Computed values

vacancy-ordered double perovskite cesium hexachloroplatinate
functional: WC
theoretical bandgap: 1.98 eV
expt.: optical gap = 2.16 eV (powder)